{"formula": "hafnium sulfide (HfS₂)", "sg": "R3̄m", "case": "2D sheet, 1L nanosheet", "experimental value": "HfS2 (P-3m1): band gap 1.96 eV (n-type)", "xc": "HSE06+D3", "calculated band-gap energy [eV]": 2.11}
{"formula": "MoSSe", "sg": "Pnnm", "experimental value": "MoSSe (P3m1): band gap 1.96 eV (film, 1 layer, 13 K, scanning tunnelling spectroscopy)", "xc": "LDA (VWN)", "calculated band-gap energy [eV]": 0.85}
{"formula": "Cl₂HRb₃(112̄0)", "sg": "P3̄m1", "case": "slab thickness = 9.0 Å", "xc": "HSE12", "calculated band-gap energy [eV]": 3.85}
{"formula": "BaLi₂SSe₂SiTe", "sg": "Cm", "xc": "HSE06", "calculated band-gap energy [eV]": 2.38}
{"formula": "intermetallic Ti₂AgAl₃(112̄0)", "sg": "P3m1", "case": "slab thickness = 5.8 Å", "xc": "HSE06", "calculated band-gap energy [eV]": 0.00}
{"formula": "CaGeRhSi₂(100)", "sg": "I4mm", "case": "slab thickness = 4.2 Å", "xc": "PBEsol+DMFT", "calculated band-gap energy [eV]": 0.00}
{"formula": "ruthenium boride (RuB)", "case": "(112̄0) thin film, ~7 Å thick", "xc": "PBEsol+DMFT", "calculated band-gap energy [eV]": 0.00}
{"formula": "BaGa2Ge2", "sg": "Cmcm", "case": "(110) surface, 12.2 Å film", "xc": "HSE06", "calculated band-gap energy [eV]": 0.00}
{"formula": "RhS₂Sb₃Se₆", "sg": "C2/m", "xc": "HSE06+D3(BJ)", "calculated band-gap energy [eV]": 0.00}
{"formula": "tetragonal BiBrO", "case": "2D sheet, 2L", "experimental value": "bulk BiBrO (matlockite (PbFCl type), P4/nmm): band gap 2.8 eV (approximate)", "xc": "rev-vdW-DF2", "calculated band-gap energy [eV]": 2.21}
{"formula": "avogadrite (KBF4)", "sg": "Pnma", "xc": "HSE06", "calculated band-gap energy [eV]": 10.27}
{"formula": "intermetallic PtNi₂Cu₃", "sg": "P3m1", "xc": "HISS", "calculated band-gap energy [eV]": 0.00}
{"formula": "Br₂CsFSn(010)", "sg": "P2₁/m", "case": "slab thickness = 8.7 Å", "xc": "r2SCAN", "remark": "doubtful: the cells may differ in a second way, such as a distortion that only some of them made, so their differences needn't come from the stated change", "calculated band-gap energy [eV]": 3.39}
{"formula": "Au5Ag2Cu", "sg": "I4/mmm", "xc": "BEEF-vdW", "calculated band-gap energy [eV]": 0.00}
{"formula": "AsGa₄NP₂", "sg": "Cm", "xc": "HSE12", "calculated band-gap energy [eV]": 0.71}
{"formula": "intermetallic TaRuRhGa", "sg": "I4̄m2", "xc": "HSE06", "calculated band-gap energy [eV]": 0.00}
{"formula": "LaMgNO", "sg": "Pca2₁", "xc": "HISS", "calculated band-gap energy [eV]": 2.97}
{"formula": "B₂CRh₂Y", "sg": "I4/mmm", "xc": "HSE06", "calculated band-gap energy [eV]": 0.00}
{"formula": "intermetallic VPt₅Ni₆(001)", "sg": "Immm", "case": "slab thickness = 16.9 Å", "xc": "HISS", "calculated band-gap energy [eV]": 0.00}
{"formula": "BaGePRh₂(100)", "sg": "I4mm", "case": "slab thickness = 6.0 Å", "xc": "HSE12s+SOC", "calculated band-gap energy [eV]": 0.00}
{"formula": "potassium tantalum niobium oxide (K₂TaNbO₆)", "sg": "Fm3̄m", "experimental value": "KTa0.5Nb0.5O3 (alloy): band gap 3.6 eV", "xc": "MS2", "calculated band-gap energy [eV]": 2.08}
{"formula": "BaSr2RhO5", "sg": "Immm", "case": "(100) surface, 7.6 Å film", "xc": "HSEsol", "calculated band-gap energy [eV]": 1.18}
{"formula": "Bi₂MgN₈Sb₂Zn₃", "sg": "P1", "xc": "B3LYP", "calculated band-gap energy [eV]": 2.08}
{"formula": "S₃Sb₄Te₃", "sg": "P2/m", "case": "2D sheet, 2L", "xc": "LDA", "remark": "doubtful: the gap is so narrow that the bands may be crossed or inverted", "calculated band-gap energy [eV]": 0.07}